formula	space group	system	functional	remark	result	observed
GeSi3O8	C2/m, No. 12	+2% [001] uniaxial strain, lateral dimensions fixed	DFT-LDA	-	electron effective mass m* 0.46 m₀	-
GaBAs2	R3m, No. 160	-	r²SCAN	-	length of lattice vector a 3.695 angstrom; lattice parameter c 18.39 angstrom; ρ 5.278 g/cm^3; mean distance to the closest neighbouring atom 2.178 angstrom	-
Ni6MnS8	Fm-3m, No. 225	-	GGA-PBEsol	-	DOS within ~0.4 eV of EF 0.720 states/eV per atom; spin polarization near the Fermi level -4.80 %; largest atomic spin magnetic moment 2.786 μB	-
NbMo	Pm-3m, No. 221	-	r²SCAN	-	DOS within ~0.2 eV of EF 0.571 states/eV per atom; mean Fermi velocity ⟨vF⟩ 8.574 10⁵ m/s	-
tetragonal WO3	P4/ncc, No. 130	ε_biax = +3.6% in the (001) plane	WC	-	calculated bandgap 0.4 eV	unstrained WO3 (phase not stated): band gap = 2.8 eV (orthorhombic)
Ta5Ge3	I4/mcm, No. 140	-1% [110] uniaxial strain	GGA-PBE	-	length of lattice vector a 6.641 angstrom; lattice parameter c 12.14 angstrom; ρ 13.93 g/cm^3; mean distance to the closest neighbouring atom 2.642 angstrom; minimum distance from Ge to its nearest neighbors 2.555 angstrom; d_max from Ge to its first coordination shell 3.035 angstrom	unstrained Ta5Ge3 (α, tetragonal, I4/mcm): a = 6.6, c = 12.01 Å
NbTi3O8	P2/m, No. 10	ε_biax = +1% in the (010) plane	GGA-PBEsol	-	strain energy Es 2.129 meV/atom; half-trace of the in-plane stress tensor (compression negative) 3.632 GPa	-
InS	R3m, No. 160	-	MACE-MPA-0+D3(BJ) (machine-learned potential)	-	cell volume per atom 27 Å^3/atom	InS (Pnnm): volume = 23.29 Å³/atom (diffraction)
HfWGeSiO8	P-1, No. 2	-	DFT-LDA	doubtful	DOS within ~0.4 eV of EF 0.223 states/eV per atom	-
Cu2Co3Ni3	P4mm, No. 99	-	GGA-PBE	-	DOS within ~0.2 eV of EF 1.193 states/eV per atom; spin polarization near the Fermi level -68.80 %; largest atomic spin magnetic moment 1.778 μB	-
Ba3ZrSn2O9	P-3m1, No. 164	-	GGA-PBEsol	-	cell volume per atom 14 Å^3/atom	-
Sn2Ge2SeTe3	Cm, No. 8	-	PET-MAD-S 1.6 (machine-learned potential)	-	cell volume per atom 30 Å^3/atom	-
Ru5Pt3	P-6m2	+1% biaxial strain in the (0001) plane	r²SCAN	-	length of lattice vector a 2.753 angstrom; lattice parameter c 17.59 angstrom; ρ 15.68 g/cm^3; mean distance to the closest neighbouring atom 2.658 angstrom; minimum distance from Ru to its nearest neighbors 2.595 angstrom; d_max from Ru to its first coordination shell 2.753 angstrom	-
Ba2ZrTiO6	Fm-3m	-3.6% uniaxial strain along [001]	HSE	-	calculated minimum direct energy gap 3.843 eV	-
BaAg2As2	I4/mmm, No. 139	+4.5% [100] uniaxial strain, lateral dimensions fixed	GGA-PBEsol	-	mean distance to the closest neighbouring atom 2.842 angstrom; minimum distance from As to its nearest neighbors 2.657 angstrom; d_max from As to its first coordination shell 2.771 angstrom	-
ScAlN2	R3m, No. 160	-	GW (G0W0@PBE)	-	calculated bandgap 4.1 eV	-
MoPBr	P-6m2	-	PBE+D3(BJ)	-	E_f -0.1 eV/atom	-
K2NiF4-type Ba2ZrO4	-	-	GGA-PBE	without LO-TO splitting	maximum zone-center phonon frequency (no LO-TO splitting) 512 cm⁻¹	-
CdHgMg2Se4	Pmm2, No. 25	sheared by +1.5% between the [010] and [100] axes	PBEsol+D3	-	calculated bandgap 0.8 eV	-
SnSi7	Amm2, No. 38	with the lattice vectors of GeSi7	GFN1-xTB (tight binding)	-	compression modulus 97 GPa	-
LiPtF6	R-3, No. 148	ε_biax = -0.75% in the (0001) plane	PET-OMat-S (machine-learned potential)	-	cell volume per atom 13 Å^3/atom	-
InGaSe2	P4/ncc	-	DFT-LDA	doubtful: it includes the strain energy of another functional's geometry	E_f -0.5 eV/atom	-
Zr2NbSiO8	Cmmm	-	SevenNet-l3i5 (machine-learned potential)	-	E_f -2.8 eV/atom	-
ScB5As6	Amm2, No. 38	-	GFN1-xTB (tight binding)	-	DOS within ~0.4 eV of EF 0.422 states/eV per atom	-